RPBE gives ordered Mg0.5Zn0.5S0.5Se0.5 (space group R3m) a calculated lowest direct bandgap of 2.041 eV.
HSEsol gives a sheet of InGaSTe2 (on the lattice of InSbSTe2) (remark: doubtful: this k-mesh is coarse for a metal) a work function of 5.67 eV.
DFT (PBEsol) predicts that Ti3Ni3Ge2Si (space group P-6) has a mean density of states in a window of roughly ±0.2 eV centred on E_F of 0.628 states/eV per atom.
PET-MAD-S 1.6 (machine-learned potential) predicts that ordered YSc0.5In0.5N2 (space group I-4m2) has a G_VRH of 112.5 GPa, an aggregate Young's modulus Y (VRH) of 277.9 GPa, a single-crystal elastic constant C11 of 316.6 GPa, a single-crystal elastic constant C12 of 89.78 GPa, a single-crystal elastic constant C13 of 109.2 GPa and a single-crystal elastic constant C33 of 321.8 GPa.
HSE06@PBE gives ordered MoSe1.5Te0.5 (space group P3m1) (+1.6% biaxial strain in the (0001) plane) a calculated lowest direct bandgap of 1.437 eV. In the lab, MoSe1.5Te0.5 (alloy, P63/mmc) shows an optical gap of 1.42 eV (1 layer, photoluminescence peak).
DFT (PBEsol) predicts that Pb7S5Te2 (space group C2/m) (-0.75% uniaxial strain along [010]) has a cell volume per atom of 27.7 Å^3/atom.
DFT (PBEsol) predicts that ThSn2O6 (space group P-31m) has an average ε_∞ of 4.301, a n_∞ (orientational average) of 2.074 and a birefringence Δn (n_e − n_o) of -0.054.
DFT (PBEsol) gives ordered CoNiSi0.5Ge0.5 (space group Pm) (+1.5% uniaxial strain along [001]) a mean density of states in a window of roughly ±0.4 eV centred on E_F of 0.755 states/eV per atom, a strain energy of 1.717 meV atom⁻¹ and a uniaxial stress σ (positive in tension) of 3.270 GPa.